θ-Al₂O₃, -4.5% biaxial strain in the (001) plane | r²SCAN | strain energy 47.12 meV/atom | mean biaxial stress (tension positive) -15.46 GPa
TiMo₅N₆ [C2/m] | GGA-PBEsol | average DOS within approximately ±0.4 eV of the Fermi level 0.399 states/eV per atom
WS₂ [P6₃/mmc], -2.4% biaxial strain in the (0001) plane | optB86b-vdW | average volume per atom 17.3 Å³ per atom; vs observed: unstrained WS2 (P63/mmc): volume 17.68 Å³/atom (diffraction)
Hg₂BiBr [R3̄m] | MACE-MPA-0 (machine-learned potential) | lowest q = 0 optical phonon frequency ν_opt (minus sign if imaginary) -36.72 1/cm
GaTa [Cmmm], +3% uniaxial strain along [010] | MACE-MPA-0 (machine-learned potential) (remark: without LO-TO splitting) | ω_max(Γ) 203 1/cm
TaSi₂CGe₂ [P3m1] | GGA-PBE | average volume per atom 17.0 Å³ per atom
ThPt₂Si₂ [I4/mmm], -3.6% biaxial strain in the (100) plane, other dimensions held | r²SCAN | average nearest-neighbor distance ⟨d_NN⟩ 2.502 Å | minimum first-shell distance around Th 3.126 Å | longest Th bond length in the first coordination shell 3.221 Å
Co₄SiGe₃ [R3] | MACE-MPA-0 (machine-learned potential) | average volume per atom 12.0 Å³ per atom
GeSiO₄ [Cmmm], -0.8% biaxial strain in the (001) plane | rigid-ion Morse (force field) (remark: without LO-TO splitting) | ω_max(Γ) 1018 1/cm
LiCaMg₂ [P4/mmm], +1.2% biaxial strain in the (001) plane | MACE-MPA-0 (machine-learned potential) | lowest q = 0 optical phonon frequency ν_opt (minus sign if imaginary) 135.6 1/cm
Tl₂Ga₂SeTe₃ [Fmm2], +1.5% uniaxial strain along [100], other dimensions held | MACE-MPA-0 (machine-learned potential) | strain energy 1.451 meV/atom | uniaxial stress σ (positive in tension) 0.985 GPa
InAlAsN [Pmm2], -0.75% biaxial strain in the (001) plane | GGA-PBE | average volume per atom 18.6 Å³ per atom
1T-HfSe₂ | LDA | average volume per atom 23.4 Å³ per atom
RuNiSi₂ [P2₁] | LDA | minimum first-shell distance around Si 2.339 Å | longest Si bond length in the first coordination shell 2.903 Å
Cd₄SeSTe₂ [Pm] | GGA-PBEsol | lowest q = 0 optical phonon frequency ν_opt (minus sign if imaginary) 21.53 1/cm
Ta₂Si [I4/mcm] | r²SCAN | average DOS within approximately ±0.2 eV of the Fermi level 0.535 states/eV per atom
InMnF₄ [P4̄3m] | LDA (remark: not the ground state) | average volume per atom 17.3 Å³ per atom
In₃GaSe₄ [P3m1], -1% uniaxial strain along [1-100] | PBE+D3(BJ) | average volume per atom 28.1 Å³ per atom
Ba₂ZrTiO₆ [Fm3̄m], +1% uniaxial strain along [110] | r²SCAN | average volume per atom 13.8 Å³ per atom
Ba₂OI₂ [Cmmm] | GGA-PBEsol | formation enthalpy -2.14 eV per atom
In₂Ga₂AlAs₅ [R3m], R3m order with 29% unlike pairs | r²SCAN | average volume per atom 25.0 Å³ per atom
CuMnO2 [P-1], -1.2% biaxial strain in the (100) plane | GGA-PBEsol | largest single-site spin moment (m_max) 3.463 μ_B | strain energy 2.493 meV/atom | mean biaxial stress (tension positive) -2.740 GPa; vs observed: unstrained CuMnO2 (triclinic low-temperature crednerite (C-1 setting), P-1): ordered moment 3.03 μB (for Mn, 4 K, neutron powder diffraction)
LaTe2 [P63/mmc] | LDA (remark: doubtful: it includes the strain energy of another functional's geometry) | formation enthalpy -1.04 eV per atom
TiTaW2 [P-3m1], +2% uniaxial strain along [11-20] | GGA-PBE | average DOS within approximately ±0.4 eV of the Fermi level 0.998 states/eV per atom
Ag₄ClI₃ [P3m1], +1.5% shear strain between [1-100] and [0001] | HSE06@PBE | calculated lowest direct bandgap 2.038 eV
SnGe₃Si₈ [P3m1] | MACE-MPA-0 (machine-learned potential) | VRH shear modulus G 41.03 GPa | VRH Young's modulus 104.2 GPa | elastic tensor component C11 129.3 GPa | elastic tensor component C12 51.00 GPa | elastic tensor component C13 38.08 GPa | elastic tensor component C33 166.2 GPa
Y₂ScInN₄ [I4̄m2], +3% biaxial strain in the (001) plane | HSE | calculated lowest direct bandgap 1.863 eV
natrite (Na₂CO₃), -0.75% biaxial strain in the (001) plane | GGA-PBE | strain energy 0.591 meV/atom | mean biaxial stress (tension positive) -0.841 GPa
Al₃B₅Sb₈ [P3m1] | SevenNet-0 (machine-learned potential) (remark: doubtful: it includes the strain energy of another functional's geometry) | formation enthalpy 0.38 eV per atom
RbPbI3 [Pm-3m], at 2 GPa | GGA-PBEsol | average volume per atom 44.0 Å³ per atom
ZrTiSi2 [Pmmn], at 8 GPa | LDA | average DOS within approximately ±0.2 eV of the Fermi level 0.380 states/eV per atom
NaCu₇O₄ [C2/m], +3% shear strain between [010] and [001] | GGA-PBE | average nearest-neighbor distance ⟨d_NN⟩ 1.886 Å | minimum first-shell distance around Cu 1.831 Å | longest Cu bond length in the first coordination shell 1.886 Å